Computed values

HSE06 gives Cu5Ag (space group #123) an average volume per atom of 13.0 Å³/atom.
In the lab, SnHgCu2Se4 (I-42m) shows a volume of 24.25 Å³/atom (diffraction). HSE06 gives stannite SnHgCu2Se4 an average volume per atom of 24.9 Å³/atom.
HSE12s predicts that Ga2Al3N4As (space group #160) has an average volume per atom of 13.2 Å³/atom.
HSE06 gives ZnAu2GeS4 (space group #82) an average volume per atom of 21.3 Å³/atom.